Calculated properties

crystal & symmetry & case & theory & remark & result & expt. \\
\hline
MgCd$_4$S$_5$ & I$\bar{4}$m2, No. 119 & - & DFT (PBEsol) & - & formation energy -0.78 eV/atom & - \\
Zr$_2$Ti$_3$N$_5$ & C2/m, No. 12 & +1% [001] uniaxial strain & PET-OMAD-S (machine-learned potential) & - & energy relative to the unstrained cell 0.902 meV/atom; uniaxial stress, positive in tension 2.767 GPa & - \\
CuBi$_2$ & I4/mmm, No. 139 & - & PBE+D3(BJ) & - & density 11.14 g/cm³; mean distance to the nearest neighbour 2.936 Å; lattice constant a 3.386 Å; lattice constant c 12.52 Å; mean distance from the Bi site to its 13 nearest neighbours 3.355 Å & - \\
SrMgTi$_2$O$_6$ & Fm$\bar{3}$m, No. 225 & - & MACE-MPA-0 (machine-learned potential) & - & lowest optical phonon at the zone centre (negative if imaginary) -255.7 cm⁻¹ & - \\
SnSiGe$_2$ & R3m, No. 160 & (10$\bar{1}$0) in-plane biaxial strain of -1% & GFN1-xTB (tight binding) & - & volume 25.1 Å³/atom & - \\
Mn3Sn & P63/mmc & spins alternating (0001) planes & PW91 & - & magnetic moment 0.00 μB/atom & - \\
CuAu-I ordered GaInAs2 & P-4m2 & +1% biaxial strain in the (001) plane & DFT (PBE) & - & volume 26.9 Å³/atom & - \\
Zr$_3$Mn$_2$Ni$_6$ & Pmmn, No. 59 & - & DFT (PBE) & - & volume 14.1 Å³/atom & - \\
Mg$_2$ZnO$_3$ & C2/m, No. 12 & (001) in-plane biaxial strain of +0.75% & DFT (PBE) & - & electron effective mass 0.29 m_e & - \\
Ta3VO10 & Pm & - & DFT (PBEsol) & doubtful & shortest distance from Ta to its first shell of neighbours 1.847 Å & - \\
In$_4$AlSb$_5$ & R3m, No. 160 & - & optB88-vdW & - & formation energy -0.13 eV/atom & - \\
CaInCo$_2$Al$_8$ & Cmmm, No. 65 & - & MACE-MPA-0 (machine-learned potential) & - & volume 18.2 Å³/atom & - \\
AlIn$_2$N$_3$ & P$\bar{3}$m1, No. 164 & same cell size and shape as AlSc$_2$N$_3$ & HSE06 hybrid DFT & - & calculated smallest direct gap 2.983 eV & - \\
heazlewoodite (trinickel disulphide) & - & (0001) biaxial strain, ε$_∥$ = +3%, ε$_⊥$ = 0 & MACE-MPA-0 (machine-learned potential) & - & energy relative to the unstrained cell 17.98 meV/atom; mean in-plane stress, positive in tension 6.526 GPa & - \\
C & - & sheet, +2.4% biaxial strain in its plane & LCBOP (force field) & - & energy relative to the unstrained cell 34.63 meV/atom; mean in-plane stress, positive in tension 8.216 N/m & - \\
CuAu-ordered GaAlN2 & P-4m2 & +2% biaxial strain in the (001) plane, other dimensions held & MACE-MPA-0+D3(BJ) (machine-learned potential) & - & lowest optical phonon at the zone centre (negative if imaginary) 247.1 cm⁻¹ & - \\
CuF2 & Pbca & +1% uniaxial strain along [100] & rVV10 & - & volume 11.4 Å³/atom & unstrained CuF2 (P21/c): volume = 11.57 Å³/atom (diffraction) \\
zinc-blende SiGe & F-43m & +1% biaxial strain in the (001) plane & DFT (PBEsol) & - & lowest optical phonon at the zone centre (negative if imaginary) 401.0 cm⁻¹ & - \\
Ti$_2$VCu$_3$ & P3m1, No. 156 & pressure: 8 GPa & DFT-LDA & - & lattice constant a 2.528 Å; lattice constant c 13.14 Å; density 7.700 g/cm³; mean distance to the nearest neighbour 2.511 Å; shortest distance from Ti to its first shell of neighbours 2.528 Å; longest distance from Ti to its first shell of neighbours 2.786 Å & - \\
CdZn$_3$O$_4$ & R3m, No. 160 & - & DFT (PBEsol) & - & lattice constant a 3.285 Å; lattice constant c 32.94 Å; density 6.028 g/cm³; mean distance to the nearest neighbour 1.986 Å; shortest distance from O to its first shell of neighbours 1.939 Å; longest distance from O to its first shell of neighbours 2.196 Å & - \\
CuSbN$_2$ & I$\bar{4}$2d, No. 122 & - & r2SCAN+rVV10 & doubtful: the gap is so narrow that the bands may be crossed or inverted & calculated band gap 0.02 eV & - \\
SnS$_2$ (stannic sulfide) & Fd$\bar{3}$m, No. 227 & (001) in-plane biaxial strain of +1.5% & DFT (PBE) & - & electron effective mass 0.46 m_e & - \\
BaTiO3 & Amm2 & +0.75% biaxial strain in the (010) plane & HSE06 hybrid DFT & - & calculated smallest direct gap 3.809 eV & unstrained BaTiO3 (P4mm): smallest direct gap = 3.05 eV (298 K, optical absorption) \\
MgZnO$_2$ & R$\bar{3}$m, No. 166 & (0001) in-plane biaxial strain of +2.25% & DFT (PBE) & - & electron effective mass 0.25 m_e & - \\
ScInN$_2$ & Pm, No. 6 & - & DFT (PBEsol) & - & volume 11.8 Å³/atom & - \\
C$_7$Si & P3m1, No. 156 & - & DFT (PBE) & - & shear modulus (Hill average) 334.0 GPa; Young's modulus (Hill average) 751.0 GPa; elastic constant C11 789.8 GPa; elastic constant C12 90.99 GPa; elastic constant C13 68.60 GPa & - \\
Sc$_4$InN$_5$ & Immm, No. 71 & (100) biaxial strain, ε$_∥$ = +1.5%, ε$_⊥$ = 0 & DFT (PBEsol) & doubtful: the differences between the cells may be largely numerical noise or rounding & electron effective mass 0.30 m_e & - \\
Cu3Au-type PtCu$_3$ & - & - & DFT (PBE) & - & lattice constant a 3.730 Å; density 12.35 g/cm³; mean distance to the nearest neighbour 2.637 Å & a = 3.682 Å (ordered Cu3Au type) \\
HfZrSe$_4$ & P$\bar{4}$m2, No. 115 & - & HSE06@PBE & - & calculated smallest direct gap 1.201 eV & - \\
calcite-type gallium orthoborate & - & (0001) in-plane biaxial strain of -1.2% & PET-MAD-S 1.6 (machine-learned potential) & - & energy relative to the unstrained cell 4.097 meV/atom; mean in-plane stress, positive in tension -6.477 GPa & - \\
AuSbTe$_2$ & R3m, No. 160 & - & DFT (PBE) & - & density of states within about 0.2 eV of the Fermi level 0.598 states/eV per atom; mean Fermi velocity 8.055 10⁵ m/s & - \\
Ta$_2$WMo$_3$C$_6$ & Cm, No. 8 & - & PET-OMat-S (machine-learned potential) & - & shear modulus (Hill average) 168.1 GPa; Young's modulus (Hill average) 425.4 GPa & - \\